Computed values

At the PBEsol level, cubic cesium arsenide [Fm-3m, #225] (remark: without LO-TO splitting) shows a highest optical phonon frequency at Γ of 81 cm⁻¹.
At the HSE06 level, Sr2ScLaIr [P4/mmm] shows a calculated bandgap energy of 0.00 eV.
According to PBEsol, monoclinic ScY2AlO6 [C2/m, #12] has a softest optical mode frequency at q = 0 (negative if unstable) of 34.49 cm⁻¹, a mean high-frequency relative permittivity of 4.548 and a mean long-wavelength refractive index of 2.132.
According to PET-MAD-S 1.6 (machine-learned potential), trigonal Ca3S2Se [P-3m1, #164] (-1.2% (10-10) biaxial strain) has an average κL at 300 K of 9.412 W/(m K), a κL perpendicular to c at 300 K of 9.987 W/(m K), a lattice thermal conductivity parallel to c (300 K) of 8.260 W/(m K) and an average κL at 300 K (isotopically pure) of 9.886 W/(m K).
According to PBEsol, monoclinic LiLu2TaO6 [P21/c, #14] has an incompressibility of 102 GPa.
At the MACE-MPA-0 (machine-learned potential) level, rhombohedral LaZrN2 [R-3m, #166] shows an average volume per atom of 14.7 Å^3/atom.
According to r²SCAN, NiAg3In2 [P-3m1] has an average volume per atom of 17.4 Å^3/atom.
At the r²SCAN level, Ca2MgPAs [Cmc21] (+2.4% biaxial strain in the (010) plane) shows an average volume per atom of 25.3 Å^3/atom.
At the r²SCAN level, InGa3AsSb3 [R3m] (-4.5% biaxial strain in the (0001) plane) shows an out-of-plane strain normal to (0001) of 2.341 %.
According to GFN1-xTB (tight binding), rhombohedral tungsten disulfide (+4.5% (0001) biaxial strain) (remark: doubtful: it relaxed to a cell whose proportions differ from the given one's by over 8%) has an average volume per atom of 18.2 Å^3/atom. As measured, unstrained WS2 (R3m) has a volume of 17.74 Å³/atom (diffraction).
At the rVV10 level, 2H-tantalum disulfide shows a softest optical mode frequency at q = 0 (negative if unstable) of 25.14 cm⁻¹.
According to MACE-MPA-0 (machine-learned potential), orthorhombic Ba2PbV6O18 [C222, #21] (remark: doubtful: the cell and its end members may not have kept one structure) has an energy of mixing ΔE_mix (reference states: BaV2O6 and PbV2O6, both in space group C222) of 0.535 meV/atom.
According to r²SCAN+D4, tetragonal CuPS3 [P42/mnm, #136] has a static k value of 8.5.
At the r²SCAN level, tetragonal SrGe2Bi [P4/mmm, #123] shows an average volume per atom of 25.7 Å^3/atom.
According to PBEsol, orthorhombic NbGa [Cmcm, #63] (remark: without LO-TO splitting) has a highest optical phonon frequency at Γ of 304 cm⁻¹.
According to r²SCAN, orthorhombic Cs3Au2Br [Immm, #71] (at a pressure of 2 GPa) has a longest Br–X distance (X = first-shell neighbor) of 3.497 Å and a relative volume change of -12.77 %.
According to r²SCAN, rhombohedral Ba2AgO2I [R-3m, #166] (remark: without LO-TO splitting) has a highest optical phonon frequency at Γ of 535 cm⁻¹.
According to AM05, rhombohedral Fe7Co [R-3m, #166] (remark: doubtful: it includes the strain energy of another functional's geometry) has an E_form of 0.02 eV per atom.
At the rVV10 level, 3R-gallium selenide (+2% strain applied along the [1-100] axis) (remark: without LO-TO splitting) shows a highest optical phonon frequency at Γ of 284 cm⁻¹. When unstrained GaSe (γ, R3m) is measured, the highest zone-centre phonon is 307.4 cm⁻¹ (single crystal, 298 K, A1 mode, Raman scattering).
According to PET-OMAD-S (machine-learned potential), trigonal Al3PAs2 [P3m1, #156] (at a pressure of 6 GPa) has an average volume per atom of 20.5 Å^3/atom.
According to HSE06, tetragonal YTiS [P4/nmm, #129] (remark: without LO-TO splitting) has a highest optical phonon frequency at Γ of 318 cm⁻¹.
At the PET-OMat-S (machine-learned potential) level, rhombohedral BaRu2Cd [R-3m, #166] shows an average volume per atom of 27.0 Å^3/atom.
According to DSH, triclinic nitrogen [P-1, #2] has a calculated direct gap Eg,dir of 14.97 eV. When N2 (Pa-3) is measured, the optical gap is 8.5 eV (film, 6 K, VUV absorption).
At the BEEF-vdW level, hexagonal SrCuAs [P-6m2, #187] shows a DOS within ~0.4 eV of EF of 0.204 states/eV per atom.